Formula  Space group  Functional  Volume [Å³/atom]  measured
TaNbN2  Imm2, #44  PET-OMAD-S (machine-learned potential)  10.7  -
VW2CN2  Amm2, #38  PBEsol  9.7  -
wurtzite magnesium oxide  -  r2SCAN+D4  11.7  MgO (Fm-3m): volume = 9.44 Å³/atom (diffraction)
Ti2HgSn  Pmmm, #47  PBEsol  18.2  -
HfZrS3Se  Pm, #6  PBE+D3(BJ)  22.4  -
CaPbZrTiO6  Pm, #6  WC  13.4  -
zirconium germanate  Cmmm, #65  PBEsol  11.1  ZrGeO4 (I41/a): volume = 10.41 Å³/atom (diffraction)
Hf2TiSi3C6  Cm, #8  PET-MAD-S 1.6+D3(BJ) (machine-learned potential)  12.5  -
Ti2MoNiSi4  Pm, #6  PBE  14.4  -
NaLiTa2O6  R3, #146  LDA  11.5  -
zinc-blende magnesium selenide  -  PBEsol  26.2  -
Ca3Zn6As3Bi2P  P31m, #157  PBE  23.3  -
Hf2SnGeO8  Immm, #71  PBE  12.0  -
SnGe  P63/mmc, #194  PET-OMAD-S (machine-learned potential)  23.6  -
B1 zinc oxide  -  PBEsol+D3(BJ)  9.4  ZnO (P63mc): volume = 11.90 Å³/atom (298 K, diffraction)
HfWVC3  P3m1  PBE  10.6  -
Be2TeSe  P-4m2, #115  PBEsol  19.4  -
ε-gallium telluride  P-6m2, #187  PET-OMAD-S+D3(BJ) (machine-learned potential)  27.8  GaTe (C2/m): volume = 29.94 Å³/atom (diffraction)
ScMn2S3  Immm, #71  PBEsol  16.5  -
VPt3Se8  P-3m1, #164  PBE+D3(BJ)  20.0  -
GaInAlN3  C2/m, #12  MACE-MPA-0 (machine-learned potential)  10.4  -
C40 tantalum disilicide  -  PET-OMat-S (machine-learned potential)  14.7  volume = 14.47 Å³/atom (diffraction)
4H diamond (C)  P63/mmc  MEAM (force field)  5.6  C (Fd-3m): volume = 5.67 Å³/atom (293 K, diffraction)
HfZrTiGeO8  I-4, #82  PBE  10.8  -